Computed values

Na5TbW4O16 (I4_1/a) | r2SCAN | mean electron mass: 5.10 electron masses
ZrRuPt2 (P4/mmm), 99Ru Mössbauer spectrum | r2SCAN | isomer shift against Ru metal (Ru): -0.31 mm/s | quadrupole coupling (Ru): -0.24 mm/s | field gradient Vzz (Ru): -3.16 ×10²¹ V/m² | field gradient's asymmetry (Ru): 0.00
AsP (P2/m) | r2SCAN+rVV10 | field gradient Vzz (As): -13.3 ×10²¹ V/m² | field gradient's asymmetry (As): 0.08 | quadrupole coupling size (As): 99.8 MHz | highest NQR line (As): 49.9 MHz | field gradient Vzz (P): -7.07 ×10²¹ V/m² | field gradient's asymmetry (P): 0.03
Ba3InB9O18 (P6_3/m) | r2SCAN | bulk modulus: 63 GPa
Na2TlNbBr8 (P-1) | r2SCAN+rVV10 | energy above hull: 78 meV/atom | cohesive energy: 3.13 eV/atom | density: 4.59 g/cm³ | formation energy with spin-orbit coupling: -1.181 eV/atom
BaAg2In9 (P6/mmm) | r2SCAN | colour CIELAB (L*): 92 | colour CIELAB (a*): -1 | colour CIELAB (b*): 1 | colour CIELAB (C*): 1
Li4CuTeO6 (C2) | r2SCAN | energy above hull: 9 meV/atom | cohesive energy: 4.17 eV/atom | density: 4.68 g/cm³ | formation energy with spin-orbit coupling: -1.703 eV/atom
MnPt4Zn3 (I4/mmm) | r2SCAN | bulk modulus: 190 GPa
YbLuRh4 (F-43m) | r2SCAN | mean Bader basin volume (Yb): 14.6 Å³ | mean Bader basin volume (Lu): 14.3 Å³ | mean Bader basin volume (Rh): 18.5 Å³
Y6GeTe2S3 (C2/m) | r2SCAN | shear modulus: 47.3 GPa | Young's modulus: 118 GPa | Poisson ratio: 0.24 | density: 5.39 g/cm³ | hydrostatic bulk modulus: 76.4 GPa | universal anisotropy index: 0.90
C24H26Co (P-1) | r2SCAN+rVV10 | other spins edge below the valence band top: 0.69 eV | other spins edge above the conduction band bottom: 0.05 eV
La2MgNi3P4 (P-4m2) | r2SCAN | resistivity times mean free path along worst axis: 33.1 ×10⁻¹⁶ Ω m²
Pt6AuZn5 (Immm) | r2SCAN | interband ε2 (0.5 eV): 61 | interband ε2 (0.75 eV): 34 | interband ε2 (1 eV): 18 | interband ε2 (1.25 eV): 16 | interband ε2 (1.5 eV): 16 | interband ε2 (2 eV): 17
Ti5Bi2As2 (Cmce) | r2SCAN | states at Fermi level with spin-orbit coupling: 0.61 per eV per atom
CuPdCl4 (C2/m) | r2SCAN+U+rVV10 | net moment: 0.0 μB per atom
Mg3Cr3O8 (R-3m) | r2SCAN+U | mean Bader charge (Mg): 1.75 e | mean Bader charge (Cr): 1.93 e | mean Bader charge (O): -1.38 e
V12MoSi3 (Pmmm) | r2SCAN (remark: metallic, and in good metals electrons carry most of the heat) | bulk over shear modulus: 2.31 | longitudinal sound speed: 7.20 km/s | transverse sound speed: 3.77 km/s | mean sound speed: 4.22 km/s | Debye temperature: 533 K | minimum lattice thermal conductivity: 1.5 W/(m K)
Ti4Mo2Al3 (C2/m) | r2SCAN | energy of formation: -0.3 eV per atom
TiNbMoAl (F-43m) | r2SCAN | mean Bader charge (Ti): 1.18 e | mean Bader charge (Nb): 0.18 e | mean Bader charge (Mo): -1.12 e | mean Bader charge (Al): -0.23 e
YCuAs2 (I4/mmm) | r2SCAN | nearest neighbours (Cu–As): 2.49 Å | nearest neighbours (As–As): 2.74 Å | nearest neighbours (Y–As): 2.94 Å
Ti2Pt3Cu4 (C2/m) | r2SCAN | colour CIELAB (L*): 81 | colour CIELAB (a*): 0.00 | colour CIELAB (b*): -1 | colour CIELAB (C*): 1
ordered Ba0.75Sr0.25S (P4/mmm) | r2SCAN+rVV10 | mean Bader basin volume (Ba): 27.2 Å³ | mean Bader basin volume (Sr): 20.4 Å³ | mean Bader basin volume (S): 37.3 Å³
ErNiGe2 (Immm) | r2SCAN | volume: 17 Å³ per atom [observed: volume 17.06 Å³/atom (293 K, diffraction)]
Rb2NbSe3 (P-1) | r2SCAN+rVV10 | electron mass (at 19° from [1−1−1]): 1.3 m_e | electron mass (at 21° from b): 3.8 m_e | electron mass (at 18° from [1−11]): 5.8 m_e